With r2SCAN meta-GGA, we obtain for In2CS in I-42d a calculated min. direct gap of 0.967 eV. Calculations on Ca2AuSb in Fm-3m with WC yield a calculated min. direct gap of 0.171 eV. With rev-vdW-DF2, we obtain for Sr4As2ClBr in P2/m (under biaxial strain of +2% in the (100) plane, other dimensions fixed) a calculated min. direct gap of 1.126 eV. Calculations on cubic BAs in F-43m (uniaxially strained by +2% along [001], zero transverse strain) with DSH yield a calculated min. direct gap of 4.038 eV. In experiments on unstrained BAs (zinc blende, F-43m), the smallest direct gap is 4.12 eV (300 K, spectroscopic ellipsometry). With DFT-LDA, we obtain for BaMg2AsBi in P3m1 a calculated min. direct gap of 0.431 eV. Calculations on TiSeHI in R3m with HSE06+D3 yield a calculated min. direct gap of 2.115 eV. Calculations on In3Ga2Al2P7 in I-4m2 with DD-PBE0+SOC yield a calculated min. direct gap of 1.913 eV. Calculations on HgZn4Se4Te in Imm2 with AM05 yield a calculated min. direct gap of 0.376 eV.